DFT results

[HISS] tetragonal Fr2HgF2Cl2 (space group I4/mmm, No. 139), (100) face, thickness t = 9.9 Å: calculated energy gap = 4.7 eV
[HSE12s] tetragonal Ca2Pd4Ga3Sn (space group P-4m2, No. 115): average DOS within approximately ±0.4 eV of the Fermi level = 0.389 states/eV per atom
[PET-OMat-S (machine-learned potential)] Ti2Ru3Ga (space group P4/mmm): volume per atom = 14 A^3/atom
[DFT (PBEsol)] Rb2AgRhCl6 (space group Fm-3m): directionally averaged hole effective mass (harmonic mean) = 2.416 m₀, G_Hill = 14.93 GPa, VRH-averaged elastic modulus E = 39.85 GPa, elastic stiffness c11 = 65.94 GPa, elastic stiffness c12 = 27.21 GPa
[hybrid DFT (HSE06)] CoPdNi2Si4 (space group Pm): average DOS within approximately ±0.4 eV of the Fermi level = 0.176 states/eV per atom
[DFT (PBEsol)] cubic ScIrCoIn (space group F-43m, No. 216), (110) face, thickness t = 6.7 Å: specific surface energy = 1.8 J/m²
[hybrid DFT (HSE06)] FrCsH2O2 (space group Cm): θD from elastic constants = 128.3 K
[AM05] hexagonal AuCu6In (space group P-6m2, No. 187), neutral Cu vacancy (site 1 of 2), supercell size: 24 atoms: average DOS within approximately ±0.4 eV of the Fermi level = 0.288 states/eV per atom
[DFT (r2SCAN)] tetragonal Ni2CuIn (space group I4/mmm, No. 139), (100) face, thickness t = 3.8 Å: E_vac − EF = 4.5 eV
[DFT (PBEsol)] Nb4SnC2S (space group P-6m2), (11-20) surface, 4.9 Å film: average DOS within approximately ±0.2 eV of the Fermi level = 0.571 states/eV per atom
[DFT (r2SCAN)] monoclinic Mg3LuSc2N3O3 (space group C2/m, No. 12): effective mass of electrons = 0.26 m₀
[DFT (r2SCAN)] cubic AgSnBi (space group F-43m, No. 216): average DOS within approximately ±0.4 eV of the Fermi level = 0.358 states/eV per atom
[r²SCAN+D3(BJ)] scheelite-type ScVO4 (space group I41/a), Na substituting for Sc, 1 in 4: calculated largest spacing between adjacent energy levels near the Fermi level = 1.837 eV, calculated energy gap between occupied and unoccupied states = 0.310 eV [experiment: undoped ScVO4 (I41/amd): optical gap 3.49 eV (77 K, lowest band of the luminescence excitation spectrum)]
[hybrid DFT (HSE06)] monoclinic Fr2Zn2Te3 (space group C2/m, No. 12): calculated energy gap = 1.4 eV
[MS-PBEl] La2BiTe (space group R-3m), Br substituting for Te, 1 in 7 (remark: doubtful: it includes the strain energy of another functional's geometry): ΔE_sub = 0.6 eV
[DFT (r2SCAN)] monoclinic Al4B2As3Sb3 (space group Cm, No. 8): heat of formation = -0.1 eV per atom
[SevenNet-l3i5 (machine-learned potential)] ZrMoCN (space group P3), neutral Mo vacancy (6-fold site), 36-atom cell, from the pure elements: ΔEf = 1.0 eV
[r²SCAN+rVV10] K3NiO2 (space group P41212), neutral H interstitial, 24-atom cell: calculated energy gap between occupied and unoccupied states = 0.316 eV
[AK13] orthorhombic Mg5BeNiO8 (space group Immm, No. 71): average high-frequency dielectric constant = 3.529, direction-averaged n(0) = 1.879
[DFT (r2SCAN)] monoclinic FeAg2CuO4 (space group P2/m, No. 10), neutral Cu vacancy, supercell size: 32 atoms: total magnetic moment per cell = 6.983 μB, maximum atom-resolved spin moment = 1.836 μB
[r²SCAN+SOC] orthorhombic NbMoW2 (space group Imm2, No. 44): average DOS within approximately ±0.4 eV of the Fermi level = 0.417 states/eV per atom, mixing energy relative to NbMo3 and NbW3 in the Immm structure = 16.45 meV atom⁻¹
[DFT (PBEsol)] Ir2Ga (space group P2/m), neutral Ir vacancy (next to 2 Ga and 10 Ir), 24-atom cell: average DOS within approximately ±0.4 eV of the Fermi level = 0.630 states/eV per atom
[DFT (PBEsol)] Fe2Co3, (0001) film, about 10 Å thick ({111} on the underlying cubic axes) (remark: not the ground state): E_vac − EF = 5.2 eV
[rev-vdW-DF2] orthorhombic BaSrCdAs2 (space group Cmc2_1, No. 36), S-on-As substitution (6-fold site), 1 out of 12: calculated largest spacing between adjacent energy levels near the Fermi level = 0.472 eV, calculated energy gap between occupied and unoccupied states = 0.000 eV
[hybrid DFT (HSE06)] Mg2HfCu9 (space group R-3m), Pt substituting for Cu (site 1 of 3), 1 in 36: ΔE_sub = -1.3 eV
[r²SCAN+rVV10] Y2IrNi (space group Amm2), (010) surface, 5.8 Å film: average DOS within approximately ±0.2 eV of the Fermi level = 0.864 states/eV per atom
[SG4] tetragonal IrCu3 (space group P4/nmm, No. 129), (100) face, thickness t = 5.4 Å: E_vac − EF = 4.6 eV
[DFT (PBEsol)] hexagonal Co4Cu (space group P-6m2, No. 187): heat of formation = 0.1 eV per atom
[DFT (r2SCAN)] monoclinic Zr2MoN3 (space group C2/m, No. 12), (100) face, thickness t = 17.1 Å: mean nearest-neighbour (NN) spacing = 2.174 Å, height difference between the highest and lowest nuclei in the film = 15.63 Å, shortest interatomic distance d_min = 2.039 Å
[DFT (r2SCAN)] rhombohedral K4ZnSb2 (space group R-3m, No. 166), (11-20) face, thickness t = 14.8 Å: calculated energy gap = 0.9 eV
[EAM (force field)] TaCo2Al5 (space group I4/mmm), (100) surface, 3.9 Å film: specific surface energy = 1.3 J/m²
[PET-OMat-S (machine-learned potential)] cubic Rb2NaAsF6 (space group Fm-3m, No. 225), Mg-on-Na substitution, 1 out of 4: ΔE_sub = -0.3 eV